{"compound": "cobalt silver gallium germanide (Co17Ag20GaGe3)", "space_group": "P-3", "method": "r²SCAN", "mass per unit volume [g cm⁻³]": 9.68, "E_compound − E_competing phases [meV/atom]": 88, "E_coh [eV/atom]": 3.65, "density of states at the Fermi energy [per eV per atom]": 0.48}
{"compound": "intermetallic Y7CdGa16(101)", "space_group": "Amm2", "method": "r²SCAN", "surface energy [J/m2]": 1.1}
{"compound": "Sn5Pt2Ir3Ti5Li3(110)", "space_group": "I-4m2", "method": "r2SCAN+rVV10", "surface energy [J/m2]": 2.2}
{"compound": "orthorhombic LaGaO3", "space_group": "Pnma", "observed": "bulk modulus = 172 GPa (isothermal equation of state from diffraction to 2.2 GPa)", "method": "r²SCAN", "K0 [GPa]": 180}
{"compound": "Be4Se3S", "space_group": "P63mc", "method": "HSE06", "enthalpy of formation [eV/atom]": -1.0}
{"compound": "ordered Na0.5Li0.5CaLuSiO4F2", "space_group": "I41/acd", "method": "an estimate of Ce³⁺'s light (PBEsol ΔSCF and a learned potential's force constants, scaled to measurement)", "predicted energy of the 5d–4f luminescence of Ce³⁺ [eV]": 2.95}
{"compound": "Ca6Br2O12(001)", "space_group": "P-1", "method": "r2SCAN+rVV10", "semi-local DFT ionization potential (IP) [eV]": 5.52, "EA (semi-local DFT) [eV]": 3.45}
{"compound": "lanthanum thorium titanium nitride (La2Th2TiN5)", "space_group": "Immm", "method": "GGA-PBEsol", "magnetic moment [μB/atom]": 0.0}